Simulation summary

- TaNbGaC (Pm), 1 + 1 superlattice: PBEsol volume 14.1 Å³ per atom
- CoVSe3 (P21/m): PBEsol+DMFT largest persistent d-electron local moment in the paramagnet 0.724 Bohr magnetons, largest instantaneous d-shell moment m_inst 1.998 Bohr magnetons, effective mass enhancement 1.604
- Zn2CrWN4 (P3m1), 2 + 2 superlattice: WC volume 9.9 Å³ per atom
- Zr2TiSnS2Se6 (Cm), 2 + 2 superlattice: r²SCAN+D3(BJ) average distance from Sn to its 6 nearest neighbors 2.664 Å, average distance from Ti to its 6 nearest neighbors 2.542 Å
- BaCaCuZn4Ge3 (P-4m2), 2 + 2 superlattice: r²SCAN density 6.062 g/cm^3, avg. NN distance r_NN 2.676 Å, unit-cell parameter a 4.275 Å, c-axis lattice parameter 21.59 Å, average distance from Ca to its 16 nearest neighbors 3.317 Å, average distance from Ba to its 16 nearest neighbors 3.417 Å
- Ti2Ni (I4/mmm): RPA@r²SCAN enthalpy of formation -0.28 eV per atom [observed: Ti2Ni (Fd-3m): formation enthalpy -75.8 kJ/mol, or -0.262 eV per atom (give or take 0.018, by solution calorimetry)]
- Au2NiRhO4 (R-3m), 1 + 1 superlattice: r²SCAN-L total magnetic moment per atom 0.13 Bohr magnetons per atom
- MnP-type PdSn: SOGGA11 density of states within about 0.4 eV of the Fermi energy 0.269 states/eV per atom
- YScC3N6 (P21/m), 2 + 2 superlattice: HSE06 reflectance at 589 nm 14.45 %, refractive index n (λ = 589 nm) 2.227, extinction coefficient at 589 nm 0.000, refractive index n (λ = 193 nm) 2.308, extinction coefficient at 193 nm 1.526
- Mg3ZnSe2Te2 (Pmm2): r²SCANh calculated band-gap energy 2.65 eV
- ZrTiNi2Pd2 (Cmm2), 2 + 2 superlattice: r²SCAN volume 14.9 Å³ per atom
- D022 NbAl3: PBEsol+DMFT largest persistent d-electron local moment in the paramagnet 0.061 Bohr magnetons, largest instantaneous d-shell moment m_inst 1.699 Bohr magnetons, effective mass enhancement 1.085